## (11-20)-oriented Sc4Pt3Ga surface (R-3m), 11.6 Å thin film
DFT-HSE06 results
WF: 3.78 eV

## La2NiCuO6, film, in (11-20) orientation,, thickness ≈ 11 Å, S substituted for the outermost O
DFT (LDA) results
electronic density of states near the Fermi level (within about 0.2 eV): 0.372 states/eV per atom

## Au2Cu8Si, film, in (100) orientation,, ~13 Å thick, indexed on the ordered crystal's axes, outermost Au replaced by Pt
GAM results
WF: 4.65 eV

## Ti2Ta2Zn (Fmmm), (010) surface, 8.7 Å film
DFT-r2SCAN results
surface energy γ: 2.01 J/m²

## Ba2SeH2 (P-3m1), neutral H_i, vs. pure elements, 30 atoms/cell
DFT-r2SCAN results
ΔEf: 1.84 eV

## LaPtSiGe (Amm2)
mBEEF results
heat of formation: -1.05 eV atom⁻¹

## (11-20)-oriented ZrCuSn surface (P-6m2), 8.8 Å thin film
DFT-PBEsol results
surface energy γ: 1.60 J/m²

## ScPd6Bi (P4/mmm)
DFT-PBEsol results
electronic density of states near the Fermi level (within about 0.4 eV): 0.393 states/eV per atom

## Hf3Pd5 (P4/mmm)
DFT-HSE06 results
calculated Eg: 0.00 eV

## (110)-oriented LiZrPtGa surface (F-43m), 8.9 Å thin film
BEEF-vdW results
remark: doubtful: it includes the strain energy of another functional's geometry
surface energy γ: 1.62 J/m²

## Mo4SSe3Te4 (P1), neutral V_Te (site 2 of 4), vs. pure elements, 24 atoms/cell
r2SCAN+rVV10 results
ΔEf: 2.47 eV

## Ba3Sc2WO9 (P-3m1), neutral Sc_i, vs. pure elements, 30 atoms/cell
DFT (LDA) results
remark: doubtful: it includes the strain energy of another functional's geometry
ΔEf: 2.29 eV

## Sc2VIr5B2 (P4/mbm), Ru substituting for Ir (4-fold site), 1 in 20
DFT-PBEsol results
electronic density of states near the Fermi level (within about 0.4 eV): 0.539 states/eV per atom
spin polarisation near the Fermi level: 17.56 %
maximum local spin moment: 0.458 μ_B

## ScHf2ZrN4 (P2/m), O_N (next to 3 Hf, 1 Sc and 2 Zr), site fraction 1/16
MACE-MPA-0 (machine-learned potential) results
substitution energy E_sub: -1.50 eV

## LaNi2Si2 (P4/nmm), neutral Si_Ni (4-fold site), 30 atoms per supercell
r2SCAN+rVV10 results
electronic density of states near the Fermi level (within about 0.4 eV): 0.491 states/eV per atom

## MgZnO2 (Pmm2)
DFT (LDA) results
calculated largest energy gap near the Fermi level: 1.675 eV
calculated HOMO-LUMO gap: 1.675 eV
measured: MgZnO2 (alloy, P63mc): band gap = 4.5 eV (film)

## Ca5Se4Te (I4/m), (001) surface, 9.0 Å film
HSE12+SOC results
calculated Eg: 3.22 eV

## MnCo4Ru (Amm2)
DFT-r2SCAN results
remark: doubtful: it includes the strain energy of another functional's geometry
mixing enthalpy with respect to Amm2 MnRu5 and Amm2 MnCo5: 128.1 meV/atom

## MgHf2In (P4/mmm)
r2SCAN+SOC results
electronic density of states near the Fermi level (within about 0.4 eV): 0.761 states/eV per atom

## LaYNi4Ga2 (P-6m2), Cu substituting for Ni (next to 3 Ga, 1 La, 3 Ni and 3 Y), 1 in 16
DFT-HSE06 results
electronic density of states near the Fermi level (within about 0.4 eV): 0.443 states/eV per atom

## Ba2Au5Ag5 (Pmmm), Cs_Ba (next to 12 Ag and 6 Au), with 25% cesium
r2SCAN-L results
electronic density of states near the Fermi level (within about 0.4 eV): 0.361 states/eV per atom

## (010)-oriented ZrCuGa surface (Pnma), 4.1 Å thin film
DFT-r2SCAN results
WF: 4.39 eV

## RhCu2Zn5 (C2/m), neutral Zn_Rh, 32 atoms per supercell
DFT-r2SCAN results
electronic density of states near the Fermi level (within about 0.4 eV): 0.273 states/eV per atom

## RuCo2GeSi2 (P4mm)
DFT-r2SCAN results
remark: doubtful
average volume per atom: 11.7 A^3/atom

## GeSi4C2 (Cm), As_Si (site 5 of 8), site fraction 1/24
DFT-r2SCAN results
electronic density of states near the Fermi level (within about 0.4 eV): 0.171 states/eV per atom

## MnCu2In (Fm-3m)
DFT-r2SCAN results
electronic density of states near the Fermi level (within about 0.4 eV): 0.327 states/eV per atom
spin polarisation near the Fermi level: -18.36 %
maximum local spin moment: 4.059 μ_B

## In2Ga2AlAs5 (I-4m2)
DFT-HSE06 results
calculated largest energy gap near the Fermi level: 1.076 eV
calculated HOMO-LUMO gap: 1.076 eV

## CdIn4Sb4S (Cm)
DFT-r2SCAN results
lattice parameter a: 7.913 angstrom
cell length b: 4.571 angstrom
unit cell dimension c: 18.66 angstrom

## TiAl3-type Pd3In (I4/mmm), Hg substituting for In, 1 in 8
MACE-MPA-0 (machine-learned potential) results
substitution energy E_sub: 1.25 eV

## AlSb (Cm), (010) surface, 6.4 Å film
DFT-HSE06 results
WF: 4.05 eV
measured: AlSb (zincblende, F-43m): work function = 4.86 eV

## InRhF6 (C2/m), two-dimensional (2D) nanosheet, 2-layer-thick film
rVV10 results
remark: doubtful
hole effective mass mh* harmonically averaged over directions: 5.895 m0

## Ru5Rh (Cm), (010) surface, 4.0 Å film
DFT-HSE06 results
calculated Eg: 0.00 eV